Measurements on PtSb2 (Pa-3) find a = 6.43 Å (300 K). r2SCAN+rVV10 gives geversite (PtSb₂) an a-axis lattice constant of 6.478 Å.
In experiments on ZrS2 (P-3m1), the formation enthalpy is -577.39 kJ/mol, or -1.9948 eV/atom (α, 298 K). PBEsol gives 1T-ZrS₂ a ΔHf of -1.6 eV atom⁻¹.
As measured, Cr23C6 (Fm-3m) has a volume of 10.41 Å³/atom (diffraction). PBE gives Cr₂₃C₆ [Fm-3m, cubic] a volume per atom of 10 Å3/atom.
r2SCANh gives CsLiSO₄ [Pnma, orthorhombic] a calculated band gap of 7.0 eV.
When Ni2HfSn (Fm-3m) is measured, the Debye temperature is 280 K (calorimetric, low-temperature specific heat). revPBE+D3 predicts that full-Heusler Ni2HfSn [Fm-3m] has a longitudinal acoustic velocity (vL) of 4.60 km s⁻¹, a transverse sound velocity vt of 2.24 km s⁻¹ and a θD of 299 K.
Experimentally, CdS (F-43m) has a volume of 24.81 Å³/atom (diffraction). PBE predicts that zinc blende CdS [F-43m, cubic] has a volume per atom of 26 Å3/atom.
In the lab, Cu2ZnGeSe4 (I-4) shows a band gap of 1.38 eV (powder, diffuse reflectance). mBJ predicts that kesterite Cu₂ZnGeSe₄ (geometry optimized with r2SCAN) has a calculated smallest direct band-gap energy Eg,dir of 0.68 eV.
Experimentally, TiOCl (Pmmn) has a = 3.38 Å (single crystal, X-ray diffraction, on the paper's own axes). r2SCAN0 predicts that TiOCl [Pmmn] has an a-axis lattice constant of 3.407 Å, a lattice parameter b of 3.760 Å and a length of lattice vector c of 8.285 Å.
As measured, FeSi (P213) has a formation enthalpy of -76.9 kJ/mol (298 K). BEEF-vdW, with its ensemble's spread predicts that ε-FeSi has a ΔHf of -0.4 eV atom⁻¹.
Experiment gives Rb2Cu2TiS4 (P42/mcm) an optical gap of 2.19 eV (at an unstated temperature, from optical measurements). AM05 gives Rb₂Cu₂TiS₄ [P4₂/mcm, tetragonal] a calculated band gap of 1.7 eV.
As measured, ZnSe (F-43m) has a band gap of 2.7 eV (p-type). QSGW with the vertex gives zinc blende ZnSe (geometry optimized with r2SCAN) a calculated smallest direct band-gap energy Eg,dir of 3.00 eV.
BLYP gives NaV2O4 [C2/c] a ΔHf of -2.4 eV atom⁻¹.
As measured, KI (Fm-3m) has a band gap of 6.0 eV (rocksalt). HSE06 predicts that rock salt KI has a calculated smallest direct band-gap energy Eg,dir of 4.86 eV.
PBE+D3 gives Ba₃NiTa₂O₉ [P-3m1, trigonal] a ΔHf of -2.8 eV atom⁻¹.
Experiment gives PrNi (Cmcm) a formation enthalpy of -56.2 kJ/mol, or -0.291 eV/atom (298 K, high temperature calorimetry). RPA gives PrNi [Cmcm, orthorhombic] (geometry optimized with r2SCAN) a ΔHf of -0.3 eV atom⁻¹.
As measured, Ba4Au3Ge20 (Pm-3n) has a = 10.797 Å (clathrate type I, 298 K). HSEsol gives Ba4Au3Ge20 [Pm-3n] an a-axis lattice constant of 10.734 Å.
When YPO4 (I41/amd) is measured, the optical gap is 8.55 eV (powder, 7 K, exciton peak in VUV luminescence excitation spectrum). TASK gives tetragonal YPO₄ (geometry optimized with r2SCAN) a calculated band gap of 7.8 eV.
In experiments on CdSO4 (Pmn21), a = 6.558, b = 4.698, c = 4.719 Å (diffraction, on the paper's own axes). HSE06+D3 gives α-CdSO₄ an a-axis lattice constant of 6.522 Å, a lattice parameter b of 4.702 Å and a length of lattice vector c of 4.735 Å.
Experiment gives Bi2WO6 (Pca21) a = 5.441, b = 16.44, c = 5.47 Å (298 K, powder XRD, on the paper's own axes). PBEsol predicts that Bi₂WO₆ [Pca2₁, orthorhombic] has an a-axis lattice constant of 5.459 Å, a lattice parameter b of 16.534 Å and a length of lattice vector c of 5.464 Å.
Experimentally, TlSbS2 (P-1) has a band gap of 1.67 eV (direct). G₀W₀@r2SCAN predicts that weissbergite (TlSbS2) [P-1] (on the r2SCAN+rVV10 structure) has a calculated band gap of 2.2 eV.
vdW-DF-cx gives Sr₂Bi₂O₅ [Pnma, orthorhombic] a volume per atom of 19 Å3/atom.
Experiment gives Sr3Ti2O7 (I4/mmm) a volume of 12.92 Å³/atom (diffraction). r²SCAN gives Ruddlesden–Popper Sr₃Ti₂O₇ a volume per atom of 13 Å3/atom.
Experiment gives ZrN (Fm-3m) a volume of 11.99 Å³/atom (diffraction). vdW-DF-cx predicts that rock salt ZrN has a volume per atom of 12 Å3/atom.
As measured, CaZrO3 (Pm-3m) has a = 4.02 Å (diffraction). PBE0 gives cubic perovskite CaZrO₃ an a-axis lattice constant of 4.102 Å.
In the lab, GdC2 (I4/mmm) shows a = 3.718, c = 6.275 Å (α, tetragonal CaC2 type). AM05 gives GdC2 [I4/mmm] an a-axis lattice constant of 3.676 Å and a length of lattice vector c of 6.214 Å.
In experiments on CsSnI3 (Pnma), a = 10.35, b = 4.763, c = 17.684 Å (300 K, diffraction, on the paper's own axes). rVV10 gives yellow-phase CsSnI₃ an a-axis lattice constant of 10.447 Å, a lattice parameter b of 4.770 Å and a length of lattice vector c of 17.707 Å.
Experiment gives Cs2AgBiBr6 (Fm-3m) a = 11.27 Å (cubic double perovskite, single crystal, single-crystal X-ray diffraction). r²SCAN gives Cs2AgBiBr6 [Fm-3m] an a-axis lattice constant of 11.344 Å.
vdW-DF2 predicts that fcc Cs has an a-axis lattice constant of 7.570 Å.
In the lab, Na2Ti6O13 (C2/m) shows a volume of 12.20 Å³/atom (diffraction). PBEsol gives Na2Ti6O13 [C2/m] a volume per atom of 12 Å3/atom.
Experimentally, LaP (Fm-3m) has a formation enthalpy of -72.2 kcal/mol (NaCl type). HSEsol gives rock salt LaP a ΔHf of -1.8 eV atom⁻¹.
HSE06+D3 predicts that FeBr2 [P-3m1] (remark: D3 may have made this false) has a calculated band gap of 3.4 eV.
PBEsol, harmonic, on the crystal relaxed again in that predicts that Na₂Ti₃O₇ [P2₁/m, monoclinic] (remark: without LO-TO splitting) has an ω_max(Γ) of 891 1/cm.